Calculated properties

| crystal | symmetry | case | method | remark | result | experiment |
|---|---|---|---|---|---|---|
| Ga2Sc3YN6 | P3m1, no. 156 | - | PBEsol | - | lattice constant a 3.164 Å; lattice constant c 15.34 Å; density 5.584 g/cm³; mean distance to the nearest neighbour 2.215 Å | - |
| Nb3TaCN3 | Pmm2 | - | PET-OMat-S (machine-learned potential) | - | volume 11.1 Å³/atom | - |
| Mo4S5Se3 | P3m1, no. 156 | - | GFN1-xTB (tight binding) | doubtful: it relaxed to a cell whose proportions differ from the given one's by over 8% | volume 18.8 Å³/atom | - |
| BiNaO2 | R-3m, no. 166 | - | WC | - | volume 15.3 Å³/atom | BiNaO2 (C2/c): volume = 15.60 Å³/atom (diffraction) |
| cubic GeSe | - | - | PW91 | - | volume 22.7 Å³/atom | GeSe (Pnma): volume = 22.91 Å³/atom (diffraction) |
| perovskite CdCsF3 | - | biaxial ε_∥ = -2.4%, (001) plane | PBEsol | doubtful | hole mass (harmonic mean over directions) 0.883 m_e | - |
| epsilon-Fe | - | - | LDA | doubtful | volume 9.5 Å³/atom | Fe (Im-3m): volume = 11.70 Å³/atom (8 K, diffraction) |
| VTaK2O6 | P4mm, no. 99 | - | PET-OMat-S (machine-learned potential) | - | lowest optical phonon at the zone centre (negative if imaginary) -279.2 cm⁻¹ | - |